- Sc2YAs3 [#139]: PET-OMAD-S (machine-learned potential) K_0 86 GPa
- MoNiAg2Al6 [Amm2], -2% uniaxial strain along [100]: r2SCAN meta-GGA N(E) within ~0.2 eV of E_F 0.301 states/eV per atom, E(ε) − E(0) 2.527 meV per atom, uniaxial stress σ (positive in tension) -2.648 GPa
- Al2Rh3Ni2Nb [#156], fixed NbNi2Cu3Al2 cell: DFT (PBEsol) N(E) within ~0.2 eV of E_F 0.714 states/eV per atom
- CoPS [#31]: DFT-LDA (remark: doubtful: it includes the strain energy of another functional's geometry) E − E(Pca21) 15.12 meV per atom
- CuKC2 [#123]: HSE06 hybrid DFT cell volume per atom 23.2 Å^3/atom [experimental value: CuKC2 (P42/mmc): volume 22.92 Å³/atom (diffraction)]
- Hf2SrBaO6 [#123]: HSE06 hybrid DFT computed min. direct gap 5.532 eV
- Al3ScGa2N4P2 [#8]: MACE-MPA-0 (machine-learned potential) ΔH_f -0.74 eV/atom
- SnPb4Se2Te3 [#166], ε_biax = +2.25% in the (0001) plane, all other strains zero: CHGNet 0.3.0 (machine-learned potential) E(ε) − E(0) 7.174 meV per atom, mean in-plane stress (negative in compression) 1.607 GPa
- Hf3C2N [#164]: r2SCAN meta-GGA N(E) within ~0.2 eV of E_F 0.148 states/eV per atom, Voigt–Reuss–Hill shear modulus 201.9 GPa, VRH-averaged elastic modulus E 479.6 GPa, elastic stiffness coefficient c11 528.2 GPa, elastic stiffness coefficient c12 121.6 GPa, elastic stiffness coefficient c13 121.9 GPa
- C10H6N4O4 [#69]: rVV10 cell volume per atom 9.6 Å^3/atom [experimental value: volume 9.86 Å³/atom (293 K, diffraction)]
- Sn2NiCu3Ag2 [#6]: PET-OMat-S (machine-learned potential) cell volume per atom 15.8 Å^3/atom
- Mn2Pt10AsP [I4/mmm], no spin: DFT (PBEsol) cell volume per atom 14.9 Å^3/atom